Simulation summary

* Pd5AlTe2 [I4/mmm]: DFT-r2SCAN computed band gap 0.00 eV
* WMgLaBaO5N [P1], (011) surface plane: DFT-r2SCAN surface energy 1.23 J/m²
* tetragonal BaO2 [I4/mmm]: r2SCAN+rVV10 volume 16.3 Å³ per atom; vs lab value: volume = 16.33 Å³/atom (diffraction)
* Ba2CaH6 [Fm-3m]: DD-RSH-CAM with spin-orbit coupling computed excess of the least direct gap over the band gap by DD-RSH-CAM 0.07 eV
* LiCuMgSe2 [P3m1]: DFT-r2SCAN formation energy -1.01 eV per atom
* Sr-Ca-Ni-Ir compound SrCa2Ni3Ir3 [P2]: DFT-r2SCAN volume 16.8 Å³ per atom
* rubidium platinum antimonide RbPtSb [P2_13]: DFT-r2SCAN magnetic moment 0.00 μB per atom
* titanium tin oxide TiSn4O10 [P-1]: r2SCANh computed band gap 3.63 eV
* ordered In0.5Ga0.5S [I4/mcm]: DFT-r2SCAN density 4.40 g/cm³, cohesive energy 3.42 eV/atom
* BeCaPH [P3m1]: HSE06 with spin-orbit coupling where it matters, at 300 K density-of-states mass of the holes in HSE06 0.45 mₑ
* CaYAlGeO6 [Pc]: DFT-HSE06 (remark: without LO-TO splitting) highest zone-center phonon 778 cm⁻¹
* lead niobium oxide PbNb2O6 [C2/c]: DFT-HSE06 computed band gap 3.98 eV
* indium tantalum nitride InTaN2 [Ima2]: DFT-r2SCAN formation energy -0.64 eV per atom
* Be2MgY2Si2O10 [P2_1]: DFT-r2SCAN volume 10.9 Å³ per atom
* zinc indium oxide Zn3In2O6 [P2_1/m]: DFT-HSE06 computed band gap 2.41 eV; vs lab value: Zn3In2O6 (lamellar, wurtzite-type ZnO slabs interspersed with InO3 lamella, R-3m): band gap = 2.6 eV
* Ba-Ir-Zn compound BaIr2Zn2 [I4/mmm]: DFT-r2SCAN magnetic moment 0.00 μB per atom
* P2O3 [P2_1], (10-5) surface plane: r2SCAN+rVV10 (remark: may be polar) surface energy 0.59 J/m²
* Li2HgGeO4 [Pmn21], interstitial H: a hydrogen-like model (on r2SCAN's band mass) (remark: a hydrogen-like estimate) interstitial hydrogen's donor level below the conduction-band bottom, by DD-RSH-CAM 0.05 eV, defect's deepest level by DD-RSH-CAM, from the nearer band edge 0.05 eV
* terbium magnesium aluminum telluride TbMgAlTe4 [Pnma], (201) surface plane: r2SCAN+rVV10 surface energy 0.56 J/m²
* Cs2TiTeS2 [Cmcm]: DFT-r2SCAN shear modulus 13 GPa, Young's modulus 34 GPa
* Li-Mg-Ni compound Li2MgNi [F-43m], (331) surface plane, no spin: DFT-r2SCAN surface energy 0.87 J/m²
* Ta2NiSe5 [Cmcm]: r2SCAN+rVV10 density 7.65 g/cm³, energy above competing phases -25 meV/atom, cohesive energy 5.22 eV/atom, states at Fermi level 0.18 per eV per atom
* Ta5SeS2 [P4/nmm]: r2SCAN+D4 bulk modulus 77 GPa
* Hf9Co6Sb10 [P-4]: r2SCAN+rVV10 volume 20.9 Å³ per atom